Simulation summary

When FeCo2Ni4Cu in Pmm2 is calculated with MACE-MPA-0 (machine-learned potential), the shear modulus (Hill average) is 93.64 GPa, the Young's modulus (Hill average) is 241.6 GPa, the Poisson's ratio (Hill average) is 0.290, the longitudinal speed of sound in a polycrystal is 6.022 km/s, the transverse speed of sound in a polycrystal is 3.275 km/s and the elastic Debye temperature is 485.8 K.
In experiments on Rb2MnTe2 (Ibam), the volume is 39.08 Å³/atom (diffraction). When Rb2MnTe2 in Ibam is calculated with DFT-PBEsol, the volume is 38.3 Å³ per atom.
We ran r2SCAN+D3(BJ) on In2Al2P3As in Pm (remark: doubtful: it includes the strain energy of another functional's geometry) and found that its formation energy is -0.50 eV per atom.
We ran PET-OMAD-S (machine-learned potential) on Hf2Zr4C3N3 in C2/m ((100) in-plane biaxial strain of +2.4%) and found that its volume is 12.5 Å³ per atom.
We ran DFT-PBEsol on Sr2TiRuO6 in P4/mmm (+2.4% biaxial strain in the (100) plane) (remark: doubtful) and found that its energy relative to the unstrained cell is 13.32 meV/atom and its mean in-plane stress, positive in tension is 7.504 GPa.
We ran GFN1-xTB (tight binding) on PbSi2N4 in I-42d and found that its volume is 12.5 Å³ per atom.
We ran DFT-r2SCAN on Mg2InAlO5 in P63/mmc and found that its density is 4.409 g/cm³, its mean distance to the nearest neighbour is 1.941 Å, its lattice constant a is 3.282 Å, its lattice constant c is 21.84 Å and its mean distance from the Mg site to its 4 nearest neighbours is 1.971 Å.
We ran DFT-PBEsol on Ni4N in Pm-3m (-0.5% biaxial strain in the (110) plane) and found that its theoretical band gap is 0.00 eV.
We ran DFT-PBE on YScInN3 in P-3m1 (ordering with P-3m1 symmetry, 0% of pairs unlike) and found that its theoretical band gap is 0.59 eV.
When Mn2PCl in P3m1 (no spin) is calculated with revPBE, the density of states within about 0.2 eV of the Fermi level is 0.941 states/eV per atom and the mean Fermi velocity is 1.856 10⁵ m/s.
We ran revPBE on BeZnSe2 in P3m1 (strained +3% in shear between [0001] and [11-20]) and found that its theoretical smallest direct gap is 2.218 eV.
Measurements on unstrained AgCl (Fm-3m) find a band gap of 3.2 eV (298 K). We ran DFT (LDA) on rock-salt AgCl (+1.5% strain applied along the [110] axis) and found that its theoretical band gap is 0.59 eV.
When CuCo7 in P4/mmm is calculated with DFT-PBE, the volume is 11.0 Å³ per atom.
When hexagonal antiperovskite SbBa3N is calculated with PET-OMat-S (machine-learned potential), the formation energy is -0.82 eV per atom.
When AuZn (Pm-3m) is measured, the volume is 15.58 Å³/atom (diffraction). When B2 AuZn in Pm-3m is calculated with BLYP, the volume is 17.6 Å³ per atom.
When AlN (F-43m) is measured, the smallest direct gap is 5.93 eV (film, spectroscopic ellipsometry). When layered hexagonal AlN ((10-10) in-plane biaxial strain of +1.5%) is calculated with GW (G₀W₀@PBE), the theoretical smallest direct gap is 4.535 eV.